Simulation summary

With LDA, we obtain for LiFeNbO4 [Imma, No. 74] (-1.2% [100] uniaxial strain) (remark: doubtful) a DOS within ~0.4 eV of EF of 0.378 states/eV per atom and a spin polarisation of the electronic states near the Fermi level of -73.15 %. With PBE, we obtain for FeNiSi2 [P21, No. 4] (uniaxial ε_[100] = +3%, ε⊥ = 0) an energy difference ΔE with respect to the unstrained lattice of 9.841 meV per atom and a σ (uniaxial, tension positive) of 9.176 GPa. With PET-OMat-S (machine-learned potential), we obtain for ordered Hf0.5Ti0.5Si2 [F222, No. 22] a compression modulus of 134 GPa. With LDA, we obtain for Ga4TeSe2S [P3m1, No. 156] a calculated direct band gap of 0.545 eV. With PET-OMat-S (machine-learned potential), we obtain for In6P5As [P3m1] a lowest zone-centre optic mode frequency (negative when imaginary) of 31.78 cm^-1. With HSE06@PBE, we obtain for BeTeO4 [I-4, No. 82] (sheared by +3.6% between the [100] and [001] axes) a calculated band gap of 4.70 eV. With PET-MAD-S 1.6 (machine-learned potential), we obtain for ScNbMo2 [P2/m] (remark: without LO-TO splitting) an ω_max(Γ) of 290 cm^-1. Calculations on HfNb2Mo3N6 [P-6m2, No. 187] (17% unlike-species pairs, P-6m2 ordering) with LDA (VWN) yield a calculated band gap of 0.00 eV. Calculations on Li5VP2O9 [I4/mcm, No. 140] ((100)-plane biaxial strain: +1%) with PBE yield a largest atomic spin magnetic moment of 1.843 Bohr magnetons, an energy difference ΔE with respect to the unstrained lattice of 0.777 meV per atom and an average in-plane normal stress (+ tensile, − compressive) of 1.637 GPa. Calculations on anti-Ruddlesden–Popper Ca4As2O [I4/mmm, No. 139] (-1% [001] uniaxial strain) with PBEsol yield a hole effective mass (harmonic mean over directions) of 0.387 m0, an energy difference ΔE with respect to the unstrained lattice of 0.807 meV per atom and a σ (uniaxial, tension positive) of -1.097 GPa. Calculations on SnSiO4 [I41md] (-2.4% biaxial strain in the (001) plane) with r²SCAN+rVV10 yield a hole effective mass (harmonic mean over directions) of 1.313 m0. Calculations on Hg2CrOF5 [P31] with PBE+U yield a formation energy of -2.00 eV/atom. Calculations on InGa2AlO6 [R3] (+0.5% biaxial strain in the (0001) plane) with PBE yield a mean atomic volume of 10.6 Å³ per atom. Calculations on an ultrathin sheet of GeSSe with PBE (remark: doubtful) yield a conduction band minimum below the vacuum level of 5.90 eV. Calculations on CsVBr3 [P63/mmc, No. 194] with PET-OMat-S+D3(BJ) (machine-learned potential) yield a mean atomic volume of 31.5 Å³ per atom. When it is measured, the volume is 31.36 Å³/atom (diffraction). Calculations on β-Si3N4 (+1.6% [0001] uniaxial strain) with PBE yield a mean atomic volume of 10.7 Å³ per atom. In experiments on unstrained Si3N4 (P63/m), the volume is 10.40 Å³/atom (295 K, diffraction). With AM05, we obtain for Li6CSe [R-3m, No. 166] (remark: doubtful: the gap is so narrow that the bands may be inverted) a me* of 0.41 m0. With PET-OMAD-S (machine-learned potential), we obtain for Sr2ScAsO6 [P4/mmm, No. 123] (remark: without LO-TO splitting) an ω_max(Γ) of 753 cm^-1. Calculations on BiFeO3 [R3m, No. 160] with SevenNet-l3i5 (machine-learned potential) yield a mean atomic volume of 13.4 Å³ per atom. Measurements on BiFeO3 (R3c) find a volume of 12.47 Å³/atom (295 K, diffraction). Calculations on TiSi2C3 [P3m1, No. 156] with PET-OMat-S (machine-learned potential) yield an isotropic shear modulus μ (Hill approximation) of 91.68 GPa, a Hill-averaged Young's modulus of 235.7 GPa, an elastic modulus C11 of 362.5 GPa, an elastic modulus C12 of 103.7 GPa, an elastic modulus C13 of 82.48 GPa and an elastic modulus C33 of 384.1 GPa. With PBE+D4, we obtain for anti-Ruddlesden-Popper Ca4Sb2O [I4/mmm, No. 139] (-3% (001) biaxial strain, out-of-plane dimension fixed) (remark: without LO-TO splitting) an ω_max(Γ) of 423 cm^-1. With r²SCAN+D3(BJ), we obtain for an ultrathin sheet of SiP (cell parameters taken from GeP) a VBM depth below vacuum of 5.97 eV. With PET-OMat-S (machine-learned potential), we obtain for NiO [R-3m, No. 166] (-1.5% [11-20] uniaxial strain) an energy difference ΔE with respect to the unstrained lattice of 1.533 meV per atom and a σ (uniaxial, tension positive) of -3.461 GPa. With PBE0@PBE, we obtain for alpha-cristobalite SiO2 [P43212, No. 96] (uniaxial ε_[110] = +2%, ε⊥ = 0) a calculated band gap of 7.98 eV. As measured, unstrained SiO2 (phase not stated) has a band gap of 9.0 eV (300 K). With r2SCAN, we obtain for Ta8CN7 [Pm] (+1.5% uniaxial strain along [100]) a d_max from N to its first coordination shell of 2.144 Å and a mean transverse strain ε_trans of -0.496 %. Calculations on InTe [Fm-3m] (at 4.5 GPa) with PET-OMat-S (machine-learned potential) yield a mean atomic volume of 28.5 Å³ per atom. As measured, InTe (Fm-3m) at ambient pressure has a volume of 29.22 Å³/atom (diffraction). Calculations on Mn2SeTe [P-6m2] (-1.6% biaxial strain in the (0001) plane) with rev-vdW-DF2 yield a largest atomic spin magnetic moment of 3.896 Bohr magnetons. With PBE, we obtain for CuNiSe2 [P3m1, No. 156] a formation energy of -0.14 eV/atom. With r2SCAN, we obtain for CaSrHf2O6 [Amm2, No. 38] a density of 7.246 g cm⁻³, a mean nearest-neighbour distance of 2.146 Å, a lattice parameter along the a axis of 4.101 Å, a length of lattice vector b of 8.010 Å, a c of 8.102 Å and a ⟨dNN⟩ (Sr site, 6-fold coordination) of 2.666 Å. Calculations on In6VGe2O9 [I4/mmm, No. 139] with PBE+U yield a lattice parameter along the a axis of 7.397 Å and a c of 10.43 Å. Calculations on ordered Zr0.5Ti0.5Se2 [P2/m, No. 10] ((100)-plane biaxial strain: -1%) with LDA yield a mean atomic volume of 21.5 Å³ per atom. As measured, unstrained Zr0.5Ti0.5Se2 (P2/m) has a volume of 23.13 Å³/atom (diffraction). With rev-vdW-DF2, we obtain for α-SnSe [Pnma, No. 62] a mean atomic volume of 27.2 Å³ per atom. As measured, SnSe (Fm-3m) has a volume of 27.27 Å³/atom (diffraction).